Calculated properties

Measurements on unstrained CoCl2 (R-3m) find a volume of 21.09 Å³/atom (diffraction). CdCl2-type CoCl2 (ε_[11-20] = +1.6%, uniaxial) was studied in vdW-DF-cx, where its volume equals 19 Å³ per atom.

In experiments on SiO2 (P3221) at ambient pressure, the volume is 12.54 Å³/atom (diffraction). α-quartz SiO2 (under 1.5 GPa) was studied in DFT-LDA, where its volume equals 12 Å³ per atom.

Experiment gives FePd (P4/mmm) an ordered moment of 3.01 μB (for Fe, extrapolated from room temperature to 0 K, by neutron diffraction). L10 FePd [P4/mmm] (spins ferromagnetic) was studied in vdW-DF-C09, where its density of states within about 0.4 eV of the Fermi level equals 0.732 states/eV per atom, its spin polarisation near the Fermi level equals -60.03 % and its largest spin moment on one atom equals 2.853 μB.

Within SevenNet-l3i5 (machine-learned potential), rhombohedral ScInN2 [R-3m, No. 166] is found to have a volume of 12 Å³ per atom.

Within DFT (PBEsol), monoclinic Al4As3Sb [Cm, No. 8] (fixed Ga4As3Sb cell) is found to have a mean distance to the nearest neighbour of 2.476 Å and a mean distance from the Al site to its 4 nearest neighbours of 2.503 Å.

Within PET-MAD-S 1.6+D3(BJ) (machine-learned potential), Al4TeSe2S [R3m] is found to have a formation energy of -0.7 eV per atom.

Measurements on unstrained NbP (I41md) find a bulk modulus of 207 GPa (synchrotron XRD in a diamond anvil cell). Within PET-OMat-S (machine-learned potential), hexagonal NbP [P-6m2, No. 187] (fixed MoP cell) is found to have a bulk modulus of 278 GPa.

Within WC, tetragonal MnFeNi6 [P4/mmm, No. 123] ((001) in-plane biaxial strain of +1.6%, no out-of-plane cell relaxation) is found to have a net magnetic moment of 1.2 μB per atom.